First-principles data

Ti4MoWSe2Te10 (space group Cm); rVV10; volume per atom 26.8 Å³ per atom
V6CrOs4Ru (space group Imm2); PET-OMat-S (machine-learned potential); volume per atom 13.5 Å³ per atom
V6Ni3Pt (space group Amm2); SOGGA; volume per atom 12.2 Å³ per atom
Hf5Zn2Al (space group Fmmm); PET-MAD-S 1.6 (machine-learned potential); volume per atom 18.9 Å³ per atom
MgPdF6 (space group R-3); PBEsol; volume per atom 12.2 Å³ per atom [experiment: volume = 12.06 Å³/atom (diffraction)]
Ca2PdAl3 (space group P63/mmc); PET-OMAD-S (machine-learned potential); volume per atom 19.7 Å³ per atom
In2SSeTe (space group Cm); rVV10; volume per atom 27.5 Å³ per atom
HfTi7Ta4Fe4 (space group C2/m); r2SCAN; volume per atom 15.8 Å³ per atom
NiRh7Pd2 (space group C2); HSE06 (remark: doubtful: the cell isn't fully relaxed); volume per atom 14.2 Å³ per atom
Al5P2AsSb2 (space group R3m); r2SCAN; volume per atom 24.4 Å³ per atom
Zn5Se2Te3 (space group Imm2); PBEsol; volume per atom 25.5 Å³ per atom
Mg3CrN4 (space group C2/m); PET-OMat-S+D3(BJ) (machine-learned potential); volume per atom 11.5 Å³ per atom
MgCN2 (space group Pnma); PBEsol; volume per atom 10.5 Å³ per atom
LaCoGe2 (space group Cmcm); r2SCAN; volume per atom 19.2 Å³ per atom
BiSbTe2O7 (space group C2); r2SCAN; volume per atom 16.5 Å³ per atom
Ba2UCoO6 (space group Fm-3m); r2SCAN; volume per atom 14.5 Å³ per atom
Y4BSeS2 (space group Cmmm); PET-OMat-S (machine-learned potential); volume per atom 21.6 Å³ per atom
CGeSi3 (space group Imm2); PET-MAD-S 1.6 (machine-learned potential); volume per atom 15.9 Å³ per atom
ScHI2 (space group Cmcm); rVV10; volume per atom 24.1 Å³ per atom
Rb2InBiI6 (space group R3); HSE06; volume per atom 49.6 Å³ per atom
SrSeO4 (space group Cmcm); r2SCAN; volume per atom 15.8 Å³ per atom [experiment: SrSeO4 (P21/c): volume = 14.52 Å³/atom (diffraction)]
BeHg2ZnSeTe3 (space group Pm); SCAN+rVV10; volume per atom 27.7 Å³ per atom
TiSbSe (space group Immm); PET-MAD-S 1.6 (machine-learned potential); volume per atom 21.3 Å³ per atom
Na2Li2Ta3NbTe8 (space group Cm); r2SCAN; volume per atom 24.0 Å³ per atom